Formula & Space group & System & Theory & Remark & Result & observed \\
\hline
TiNbGe4 & F222 & at 5 GPa & r²SCAN & - & unit-cell edge length a 4.954 Å; lattice parameter b 8.548 Å; lattice parameter c 8.755 Å; ρ 7.728 g/cm^3; average nearest-neighbor distance 2.603 Å; shortest Ti–X distance (X in the first shell) 2.619 Å & - \\
GeSiCSn & Pmm2 & at 16 GPa & PET-MAD-S 1.6 (machine-learned potential) & doubtful: it relaxed to a cell whose proportions differ from the given one's by over 8% & cell volume per atom 15.9 Å³/atom & - \\
Fe5Mn3 & Im-3m & - & MEAM (force field) & - & isotropic shear modulus μ (Hill approximation) 77.89 GPa; Hill-averaged Young's modulus 201.0 GPa; elastic constant C11 221.2 GPa; elastic constant C12 129.2 GPa; elastic constant C44 110.9 GPa; Poisson's ratio (Voigt–Reuss–Hill average) 0.290 & - \\
ordered CoSn0.5Si0.5 & Imm2 & - & WC & - & N(E) within ~0.4 eV of E_F 0.677 states/eV per atom & - \\
ordered Cd0.5Hg0.5Br2 & P-4m2 & - & PBE+D3(BJ) & - & hole effective mass (harmonic mean over directions) 0.758 m_0 & - \\
MgIn2SiO6 & P-6m2 & - & PBE+D3(BJ) & - & cell volume per atom 11.5 Å³/atom & - \\
Fe2IrNi3B6 & Amm2 & - & SevenNet-0 (machine-learned potential) & doubtful: it relaxed to a cell whose proportions differ from the given one's by over 8% & cell volume per atom 8.5 Å³/atom & - \\
Pt6MoNb & P-6m2 & -1% uniaxial deformation along [0001] & r²SCAN & - & unit-cell edge length a 5.563 Å; lattice parameter c 4.602 Å; ρ 18.30 g/cm^3; average nearest-neighbor distance 2.737 Å; shortest Pt–X distance (X in the first shell) 2.701 Å; longest Pt–X distance (X = first-shell neighbor) 2.862 Å & - \\
vanadium dioxide & - & atomically thin sheet & GGA-PBEsol & - & N(E) within ~0.2 eV of E_F 0.555 states/eV per atom; spin polarization near the Fermi level -59.42 %; largest local magnetic moment (spin contribution) 0.519 Bohr magnetons & - \\
NbBiBr8 & C2/m & - & DFT-LDA & doubtful & electron band mass 0.61 m_0 & - \\
FePt3 & Cmmm & +3% (001) biaxial strain & GGA-PBE & - & total magnetic moment per atom 1.03 Bohr magnetons per atom & unstrained FePt3 (disordered fcc, Fm-3m): saturation moment per atom 1 μB (disordered by cold working, low temperature) \\
GaAlSb2 & P3m1 & - & PBE+D3(BJ) & - & cell volume per atom 29.4 Å³/atom & - \\
ε-indium monoselenide & P-6m2 & - & optB88-vdW & - & theoretical band gap E_g 0.21 eV & band gap 1.31 eV (4 K, near-band-edge photoluminescence peak) \\
ZnCd3MgTe5 & Cm & -1% (001) biaxial strain & SevenNet-l3i5 (machine-learned potential) & - & cell volume per atom 34.3 Å³/atom & - \\
CaF2-type nickel disilicide & - & - & GGA-PBEsol & - & cell volume per atom 13.1 Å³/atom & volume 13.17 Å³/atom (diffraction) \\
L11 PtCu & R-3m & +1% uniaxial strain along [0001] & GGA-PBE & - & unit-cell edge length a 2.734 Å; lattice parameter c 13.09 Å; ρ 15.21 g/cm^3; average nearest-neighbor distance 2.692 Å; shortest Cu–X distance (X in the first shell) 2.692 Å; longest Cu–X distance (X = first-shell neighbor) 2.734 Å & unstrained PtCu (L1_1 (rhombohedral, ordered), R-3m): a = 2.7, c = 12.9 Å; unstrained PtCu (rhombohedral mineral, R-3m): density 15.63 g/cm³ (calculated from X-ray cell) \\